DFT-PBEsol gives monoclinic ordered CdS0.4Se0.4Te0.2 in C2/m, No. 12 an atomic volume of 22.2 Å³/atom. DFT (r2SCAN) gives cubic TlHgBr3 in Pm-3m, No. 221 an atomic volume of 33.9 Å³/atom. DFT-PBEsol gives triclinic Zr8OsRu in P-1, No. 2 (uniaxial strain ε = -0.8% along [001]) an atomic volume of 19.9 Å³/atom. r2SCAN+rVV10 gives orthorhombic SnTe in Pnma, No. 62 (+0.8% isotropic strain within the (100) plane) an atomic volume of 32.8 Å³/atom. When unstrained SnTe (Fm-3m) is measured, the volume is 31.55 Å³/atom (diffraction). PET-OMat-S (machine-learned potential) predicts that orthorhombic BaCu3InS4 in Ama2, No. 40 has an atomic volume of 21.5 Å³/atom. DFT-PBEsol predicts that tetragonal CrOF2 in P4/mmm, No. 123 (remark: not the ground state) has an atomic volume of 12.7 Å³/atom. DFT (LDA) predicts that LiYO2 in P4/nmm has an atomic volume of 11.8 Å³/atom. Experiment gives LiYO2 (P21/c) a volume of 12.87 Å³/atom (diffraction). DFT (r2SCAN) gives defect chalcopyrite HgGa2Se4 in I-4 an atomic volume of 26.2 Å³/atom. BLYP gives tetragonal Zr3W2 in I4/mmm, No. 139 an atomic volume of 20.7 Å³/atom. rVV10 predicts that triclinic C22H10Cl4N2 in P-1, No. 2 (under an applied pressure of 3 GPa) has an atomic volume of 10.5 Å³/atom. As measured, C22H10Cl4N2 (P-1) at ambient pressure has a volume of 12.57 Å³/atom (174 K, diffraction). HSE12s predicts that orthorhombic BaZnCdGa2 in Imm2, No. 44 has an atomic volume of 24.2 Å³/atom. DFT-PBEsol predicts that K2PdSe2 in Cmc21 has an atomic volume of 27.3 Å³/atom. BEEF-vdW gives V5Cu in P4/mmm an atomic volume of 13.3 Å³/atom. DFT-PBEsol predicts that HgMgSeTe in Pmn21 has an atomic volume of 30.3 Å³/atom. PET-MAD-S 1.6 (machine-learned potential) predicts that monoclinic TlCu3Se2 in C2/m, No. 12 (-1.5% isotropic strain within the (001) plane) has an atomic volume of 19.4 Å³/atom. MACE-MPA-0 (machine-learned potential) gives orthorhombic CoCu4Ti7 in Cmm2, No. 35 an atomic volume of 15.1 Å³/atom. MACE-MPA-0 (machine-learned potential) gives MoIr3Pt2 in C2/m an atomic volume of 14.9 Å³/atom. DFT (r2SCAN) gives Hg7Se5Te2 in R3m an atomic volume of 31.3 Å³/atom. MEAM (force field) gives rhombohedral MnFeCoNi in R3m, No. 160 an atomic volume of 11.5 Å³/atom. PET-OMat-S (machine-learned potential) predicts that orthorhombic CoPtNiSi3 in Pmm2, No. 25 (+1% isotropic strain within the (100) plane) (remark: doubtful: it relaxed to a cell whose proportions differ from the given one's by over 8%) has an atomic volume of 13.8 Å³/atom. DFT (r2SCAN) gives MgGeSbAs in C2 an atomic volume of 27.9 Å³/atom. MACE-MPA-0 (machine-learned potential) predicts that monoclinic ZrGeSi2O8 in Pm, No. 6 has an atomic volume of 9.7 Å³/atom. DFT (LDA) gives TlVF8 in Amm2 an atomic volume of 12.6 Å³/atom. PET-MAD-S 1.6 (machine-learned potential) predicts that monoclinic ordered ZnGa0.5Al0.5 in C2/m, No. 12 (+1.2% isotropic strain within the (001) plane) has an atomic volume of 15.6 Å³/atom.